DFT results

[DFT (PBE)] monoclinic ZrO2 (space group P21/c), -1.6% biaxial strain in the (100) plane: volume = 11.8 Å³/atom; vs expt.: unstrained ZrO2 (P21/c): volume 11.72 Å³/atom (diffraction)
[DFT (PBE)] W₂ReO₉ (space group No. 65), -0.75% [100] uniaxial strain: volume = 13.9 Å³/atom
[r2SCAN meta-GGA] HfTi₃Si₄ (space group No. 47), at 7.5 gigapascals: longest distance from Hf to its first shell of neighbours = 2.866 Å, change in volume = -5.102 %
[DFT (PBE)] RuCo (space group No. 166) (remark: doubtful: it includes the strain energy of another functional's geometry): energy relative to the P3m1 structure = 73.43 meV/atom
[DFT (PBE)] In₂GaAl₃N₆ (space group No. 156), at 5 gigapascals (remark: doubtful): mean electronic relative permittivity = 5.903, long-wavelength refractive index (mean over directions) = 2.430
[DFT (PBE)] NiF₂, nanosheet: lowest optical phonon at the zone centre (negative if imaginary) = 279.2 cm⁻¹
[DFT (PBE)] ZnHfO₃ (space group No. 161), under biaxial strain of +1% in the (11-20) plane: energy relative to the unstrained cell = 1.822 meV/atom, mean in-plane stress, positive in tension = 2.660 GPa
[r2SCAN meta-GGA] Ti₃V₂CN₄ (space group No. 166): density of states within about 0.2 eV of the Fermi level = 0.466 states/eV per atom
[HSE06 hybrid DFT] InAs (space group No. 205): theoretical band gap = 0.00 eV; vs expt.: InAs (zincblende, F-43m): band gap 0.35 eV (300 K)
[DFT-LDA] Zr₃Si₅C₈ (space group No. 81), +1.5% biaxial (100) strain at constant perpendicular cell length: theoretical band gap = 0.34 eV
[DFT-LDA] GeTiO₄ (space group No. 31): density = 5.282 g/cm³, mean distance to the nearest neighbour = 1.891 Å, lattice constant a = 2.892 Å, lattice constant b = 8.964 Å, lattice constant c = 4.476 Å, mean distance from the Ti site to its 6 nearest neighbours = 1.936 Å
[DFT (PBEsol)] Li₃PS₄ (space group No. 121): mean electron mass = 1.13 m_e
[DFT (PBE)] HfTi₂VS₈ (space group No. 47), under biaxial strain of +1% in the (100) plane (remark: doubtful: the average over energy may be far from the value at the Fermi level itself, and can even change the other way): density of states within about 0.4 eV of the Fermi level = 0.374 states/eV per atom, spin polarisation near the Fermi level = 53.15 %
[DFT (PBE)] HfZrGe₂O₈ (space group No. 47): energy of formation = -2.39 eV/atom
[rigid-ion Morse (force field)] MgZn₅O₆ (space group No. 146), under biaxial strain of +1.5% in the (10-10) plane: volume = 11.8 Å³/atom
[rigid-ion Morse (force field)] MgZnO2 (space group P3m1), -2% uniaxial strain along [0001]: volume = 11.8 Å³/atom
[HSE06@PBE] Ge₂SiN₄ (space group No. 9), under biaxial strain of +2.4% in the (001) plane: theoretical smallest direct gap = 3.652 eV
[optB88-vdW] Sn₄S₂TeSe (space group No. 6), under biaxial strain of -1.2% in the (001) plane (remark: doubtful: the k-points may have missed a band edge, or a crossing of bands): mean electron mass = 0.37 m_e
[EAM (force field)] Fe₃Co₅Pt₈ (space group No. 38): volume = 12.9 Å³/atom
[DFT (PBEsol)] BaCaTi₂O₆ (space group No. 225), under biaxial strain of +1.5% in the (111) plane (remark: doubtful: the result may have an error that comes from the set-up or the analysis): hole mass (harmonic mean over directions) = 1.212 m_e
[r2SCAN meta-GGA] W₂IrPt (space group No. 25): volume = 15.1 Å³/atom
[DFT (PBEsol)] hcp Nb: density of states within about 0.2 eV of the Fermi level = 1.335 states/eV per atom, mean Fermi velocity = 5.073 10⁵ m/s
[DFT (PBEsol)] In₄TeSeS₂, nanosheet, uniaxially strained in-plane by -1%, normal to a shortest lattice vector (remark: doubtful): electron affinity = 4.39 eV
[DFT (PBEsol)] In₂SeS, nanosheet, uniaxially strained in-plane by +1%, normal to a shortest lattice vector: electron affinity = 4.46 eV